{"formula": "hexagonal SrCaPd4Sn2", "sg": "P-6m2", "case": "Na replacing Ca (NaCa), 1 in 4", "xc": "BEEF-vdW", "remark": "doubtful: it includes the strain energy of another functional's geometry", "ΔE_sub [eV]": 1.42}
{"formula": "hP12-WB2", "sg": "P63/mmc", "case": "Au substituting for W, 1 in 16", "xc": "r2SCAN+rVV10", "ΔE_sub [eV]": 4.02}
{"formula": "orthorhombic In5GaP5Sb", "sg": "Pmm2", "case": "Si replacing P (SiP) (site 3 of 5), 1 in 20", "xc": "DFT (LDA)", "remark": "doubtful", "net spin magnetization integrated over the cell [μ_B]": 0.000, "maximum local spin moment [μ_B]": 0.000}
{"formula": "monoclinic Na2GeS3", "sg": "P21/c", "case": "As replacing S (AsS) (5-fold site), 1 in 12", "xc": "DFT-r2SCAN", "ΔE_sub [eV]": 2.52}
{"formula": "monoclinic NiNbO4", "sg": "C2/m", "case": "(001) face, 6.1 Å film", "xc": "DFT-PBEsol", "calculated band gap [eV]": 0.00}
{"formula": "monoclinic Ru3Pd2Ni3Ge8", "sg": "Pm", "case": "neutral antisite Ge on the Ni sublattice (GeNi) (site 2 of 3), 32-atom cell, from the pure elements", "xc": "PET-OMat-S (machine-learned potential)", "defect formation energy [eV]": 1.97}
{"formula": "TaNbAl2", "sg": "P4/mmm", "case": "Mo substituting for Ta, 1 in 8", "xc": "DFT-PBEsol", "ΔE_sub [eV]": 0.34}
{"formula": "tetragonal Ti2As", "sg": "I4/mmm", "case": "(001) face, 21.1 Å film", "xc": "PET-OMat-S (machine-learned potential)", "surface energy per unit area [J/m2]": 1.33}
{"formula": "rhombohedral ordered Ta1.5Nb1.5Pt", "sg": "R32", "case": "(10-10) face, 6.3 Å film", "xc": "DFT-PBEsol", "workfunction [eV]": 4.12}
{"formula": "orthorhombic ScNiNO", "sg": "Pmmm", "xc": "vdW-DF2", "DOS near EF (about ±0.4 eV) [states/eV per atom]": 0.273, "maximum local spin moment [μ_B]": 1.168}
{"formula": "tetragonal Zr8Cu", "sg": "I4/mmm", "case": "(100) face, 4.7 Å film", "xc": "DFT-PBEsol", "workfunction [eV]": 3.48}
{"formula": "YAgS2", "sg": "P-421m", "xc": "SevenNet-0 (machine-learned potential)", "B0 [GPa]": 61}
{"formula": "monoclinic In3PAs2", "sg": "Pm", "xc": "DFT-HSE06", "calculated band gap [eV]": 0.72, "experiment": "In3PAs2 (alloy, F-43m): band gap 0.7 eV (0 K, transmission edge and photoluminescence)"}
{"formula": "hexagonal PuCl3 (plutonium trichloride)", "sg": "P63/m", "case": "neutral interstitial He atom (He_{i}), 24-atom cell", "xc": "DFT-PBEsol", "greatest distance moved by any host atom [Å]": 0.040}
{"formula": "tetragonal Ba4Pb2HfO8", "sg": "I4/mmm", "xc": "DFT-r2SCAN", "remark": "doubtful: the cell and its end members may not have kept one structure", "excess enthalpy over a mechanical mixture of Fm-3m Ba6HfO8 and Fm-3m Pb6HfO8 [meV/atom]": -17.14}
{"formula": "rhombohedral NiF3 (nickel trifluoride)", "sg": "R-3", "case": "(11-20) face, 7.2 Å film", "xc": "HISS", "maximum local spin moment [μ_B]": 0.969}
{"formula": "monoclinic InSb2S4Cl", "sg": "C2/m", "xc": "r2SCAN+D3(BJ)", "formation energy from the elements [eV atom⁻¹]": -0.66}
{"formula": "tetragonal Lu2MoO6", "sg": "I-42m", "xc": "DFT-PBEsol", "remark": "without LO-TO splitting", "ω_max(Γ) [cm-1]": 947}
{"formula": "trigonal La2SbBr2", "sg": "P-3m1", "xc": "r2SCAN+D3(BJ)", "DOS near EF (about ±0.4 eV) [states/eV per atom]": 0.411}
{"formula": "tetragonal AgZn2GaSe4", "sg": "I-42m", "case": "Cl replacing Se (ClSe), 1 in 16", "xc": "PET-OMat-S (machine-learned potential)", "ΔE_sub [eV]": 0.08}
{"formula": "orthorhombic In4Al3As7", "sg": "Imm2", "case": "S replacing As (SAs) (next to 3 Al and 1 In), 1 in 14", "xc": "SOGGA", "ΔE_sub [eV]": 0.01}
{"formula": "trigonal Ta2Pt2Se5Te3", "sg": "P3m1", "case": "Br replacing Se (BrSe) (site 5 of 5), 1 in 20", "xc": "HISS", "DOS near EF (about ±0.4 eV) [states/eV per atom]": 0.323}
{"formula": "tetragonal Cs2BrClF2", "sg": "I4mm", "case": "neutral vacant Cs site (VCs) (site 2 of 2), 30-atom cell, from the pure elements", "xc": "SevenNet-l3i5+D3(BJ) (machine-learned potential)", "defect formation energy [eV]": 4.57}
{"formula": "HfTiS2Se2", "case": "Zr replacing Hf (ZrHf) in a sheet, 1 in 6", "xc": "DFT-r2SCAN", "a-axis lattice constant [Å]": 3.613, "b lattice parameter [Å]": 6.255, "thickness d from the bottommost to the topmost atom [Å]": 3.001, "mean dopant-site bond length (CN = 6) [Å]": 2.613, "ΔA_atom/A_atom [%]": 0.193}